When GaAl4BP6 in Cm (under uniaxial strain of +3% in the [010] direction) is calculated with DFT (PBEsol), the electron effective mass is 0.40 m_e. We ran MACE-MPA-0 (machine-learned potential) on Nb3Al in P4/mmm and found that its V/N is 17.5 Å³ per atom. We ran PET-OMAD-S (machine-learned potential) on cubic V3Si (under uniaxial strain of -1.5% in the [111] direction) and found that its V/N is 12.4 Å³ per atom. Experimentally, unstrained V3Si (Pm-3n) has a volume of 13.15 Å³/atom (diffraction). When Ge2HfSe2Te2 in C2/m is calculated with PET-OMat-S (machine-learned potential) (remark: doubtful: it includes the strain energy of another functional's geometry), the formation energy per atom is -0.39 eV atom⁻¹. When Hf2ReMn3 in R-3m is calculated with DFT (r2SCAN), the average DOS within approximately ±0.2 eV of the Fermi level is 0.533 states/eV per atom, the spin polarization P close to the Fermi level is 47.13 %, the Voigt–Reuss–Hill shear modulus is 91.23 GPa, the aggregate Young's modulus Y (VRH) is 233.6 GPa, the elastic stiffness constant C11 is 305.0 GPa and the elastic stiffness constant C12 is 95.87 GPa. We ran r²SCAN+D4 on C18H4Cl4As4S4 in P-1 (+3% [001] uniaxial strain, lateral dimensions fixed) and found that its calculated lowest direct bandgap is 0.989 eV. We ran PET-MAD-S 1.6 (machine-learned potential) on Ge4Si7C in P3m1 (+1.5% biaxial strain in the (0001) plane) and found that its strain energy is 5.121 meV atom⁻¹ and its mean in-plane normal stress in the tension-positive convention is 2.763 GPa. When Mo2SnGe in R3m is calculated with PET-OMat-S (machine-learned potential), the Voigt–Reuss–Hill shear modulus is 52.03 GPa, the aggregate Young's modulus Y (VRH) is 140.2 GPa, the elastic stiffness constant C11 is 184.8 GPa, the elastic stiffness constant C12 is 102.8 GPa, the elastic stiffness constant C13 is 148.2 GPa and the elastic stiffness constant C33 is 288.2 GPa. We ran rev-vdW-DF2 on V3Te2Se4 in Cm (+2% uniaxial strain along [010]) and found that its V/N is 21.3 Å³ per atom. When Ba2AgLiTe2F2 in P-4m2 is calculated with hybrid DFT (HSE06), the formation energy per atom is -2.34 eV atom⁻¹. When Al5Sn3 in P4/mmm is calculated with PET-OMAD-S (machine-learned potential), the V/N is 20.3 Å³ per atom. When Ca2Zn5Al2 in P4/mmm (on the lattice of Ca2Ag5Al2) is calculated with DFT (PBEsol) (remark: doubtful), the average DOS within approximately ±0.2 eV of the Fermi level is 0.410 states/eV per atom. When Cs4Sr2Cl4IBr3 in Amm2 is calculated with DFT (r2SCAN), the theoretical density is 3.400 g/cm^3, the average nearest-neighbour interatomic distance is 3.136 Å, the lattice parameter a is 7.987 Å, the b lattice parameter is 7.988 Å, the c is 18.61 Å and the mean distance between the strontium site and the 6 closest atoms is 2.911 Å. When IrRhZnAl in P-43m is calculated with SCAN (remark: doubtful: it includes the strain energy of another functional's geometry), the formation energy per atom is -0.82 eV atom⁻¹. We ran r²SCAN+rVV10 on Ti2CrCN2 in Fmm2 (pressure: 4 GPa) and found that its magnetic moment is 0.00 μ_B/atom. We ran DFT (r2SCAN) on Nb2MoNi in Fm-3m (constrained to the Nb2MoRu lattice) and found that its spin polarization P close to the Fermi level is -11.12 % and its maximum local spin moment is 0.580 μB. When HfV2C2 in Immm is calculated with DFT (LDA), the average DOS within approximately ±0.2 eV of the Fermi level is 0.351 states/eV per atom. We ran HSE12s on HfPt2S2Se4 in P3m1 (pressure: 1.5 GPa) and found that its calculated lowest direct bandgap is 1.415 eV. When YAgSe2 in C2/m (+3% biaxial strain in the (100) plane, other dimensions held) is calculated with SCAN+rVV10, the electron effective mass is 0.23 m_e. When MgLa2Te4 in R-3m is calculated with optPBE-vdW, the elastic stiffness constant C13 is 12.28 GPa, the elastic stiffness constant C33 is 31.21 GPa, the elastic stiffness constant C44 is 7.33 GPa and the ν_H is 0.292. We ran HISS on Fe4ZnGa3 in R-3m (under uniaxial strain of -1.6% in the [1-100] direction) and found that its calculated E_gap is 0.00 eV. We ran DFT (PBEsol) on Zr3Pd5 in P4/mmm (+1.5% uniaxial strain along [110]) and found that its average DOS within approximately ±0.2 eV of the Fermi level is 0.536 states/eV per atom, its strain energy is 2.574 meV atom⁻¹ and its longitudinal stress in uniaxial tension (+) or compression (−) is 3.231 GPa. We ran DFT (r2SCAN) on Mg4Sb2N in I4/mmm and found that its V/N is 19.3 Å³ per atom. When Ta2Pt2S6TeSe in Cm is calculated with HSEsol, the calculated E_gap is 0.00 eV. We ran DFT (PBEsol) on L10 CoNi in P4/mmm (initially P4/mmm) and found that its lattice parameter a is 2.422 Å, its c is 3.535 Å, its theoretical density is 9.418 g/cm^3, its average nearest-neighbour interatomic distance is 2.422 Å and its smallest separation between any nickel atom and another atom is 2.422 Å. We ran DFT (PBEsol) on La3AgN3 in P4/mmm and found that its average DOS within approximately ±0.2 eV of the Fermi level is 0.307 states/eV per atom, its Voigt–Reuss–Hill shear modulus is 63.19 GPa, its aggregate Young's modulus Y (VRH) is 161.4 GPa, its elastic stiffness constant C11 is 195.7 GPa, its elastic stiffness constant C12 is 89.52 GPa and its elastic stiffness constant C13 is 64.66 GPa. When C7H6Cl4N2O2 in Cc (pressure: 8 GPa) is calculated with r²SCAN+D3(BJ), the V/N is 10.1 Å³ per atom. As measured, C7H6Cl4N2O2 (Cc) at ambient pressure has a volume of 13.28 Å³/atom (295 K, diffraction). We ran MACE-MPA-0+D3(BJ) (machine-learned potential) on Li2In2SiS6 in Cc and found that its bulk modulus is 35 GPa. We ran DFT (r2SCAN) on YV2Ru3 in P4/mmm and found that its formation energy per atom is -0.32 eV atom⁻¹. When KAg2TlSe2 in P-3m1 is calculated with hybrid DFT (HSE06), the V/N is 27.4 Å³ per atom. When α-KrF2 in I4/mmm is calculated with TASK, the calculated lowest direct bandgap is 4.045 eV. We ran DFT (r2SCAN) on AgCu4NiSn2 in Pmm2 (-2% uniaxial strain along [010]) and found that its longest Ag bond length in the first coordination shell is 2.990 Å and its average transverse strain is 0.646 %.